| formula | space group | case | functional | V/N [Å³/atom] | observed |
|---|---|---|---|---|---|
| ordered Ba0.5Sr0.5TlI3 | No. 146 | uniaxially strained by +3% along [0001] | r2SCAN meta-GGA | 50.6 | - |
| AuAl3O6 | No. 2 | 6 GPa | r2SCAN meta-GGA | 9.8 | - |
| Sn4Ge2Se3Te3 | No. 10 | +0.5% (001) biaxial strain | DFT (PBEsol) | 27.0 | - |
| 4H-ZnS | P63mc | +0.5% biaxial strain in the (11-20) plane | r2SCAN meta-GGA | 19.7 | unstrained ZnS (4-layer polytype, P63mc): volume = 19.81 Å³/atom (diffraction) |
| Pt2B | P63/mmc | - | r2SCAN-L | 13.1 | - |
| WMo2S2Te4 | P3m1 | +2% uniaxial strain along [11-20] | vdW-DF2 | 26.9 | - |
| SnMoZrSe6 | No. 156 | - | rev-vdW-DF2 | 23.7 | - |
| Pt2Mg4YSr | No. 38 | uniaxially strained by -1% along [100] | HSE03 | 23.1 | - |
| SnCoCuSe4 | No. 74 | - | r2SCAN meta-GGA | 20.9 | - |
| Ni4CuCo3 | No. 10 | - | DFT (PBEsol) | 10.5 | - |
| MnInI3 | No. 12 | - | rev-vdW-DF2 | 39.0 | - |
| GaHg2CuSe4 | No. 42 | - | DFT (PBEsol) | 25.2 | - |
| B2 GaNi | - | - | rSCAN | 11.9 | volume = 12.09 Å³/atom (diffraction) |
| ZrBiLaCaO6 | No. 146 | - | HSE06 hybrid DFT | 15.1 | - |
| AuCu3Te2 | No. 214 | - | r2SCAN meta-GGA | 19.4 | - |
| K2CP2 | C2/m | - | optB86b-vdW | 28.2 | - |
| Sc3S4 | Cmmm | - | r2SCAN meta-GGA | 20.0 | - |
| MgBeZn2S4 | I-42m | - | r2SCAN meta-GGA | 18.8 | - |
| Ta2Si (ditantalum silicide) | No. 140 | uniaxially strained by +1.6% along [100] | HSE06 hybrid DFT | 16.1 | - |
| Bi2GdO4Cl | No. 123 | -3% (001) biaxial strain | DFT (PBEsol) | 16.0 | unstrained Bi2GdO4Cl (P4/mmm): volume = 16.75 Å³/atom (diffraction) |
| MgCdZn2O4 | R3m | -1% uniaxial strain along [0001] | MACE-MPA-0 (machine-learned potential) | 13.4 | - |
| Zr2MoGe2 | P4/mbm | +2% biaxial strain in the (100) plane | r2SCAN meta-GGA | 18.2 | - |
| SrCu2GeTe4 | I-42m | - | SevenNet-l3i5 (machine-learned potential) | 29.7 | - |
| In2Cu2Rh4BC | No. 139 | - | DFT (PBEsol) | 13.2 | - |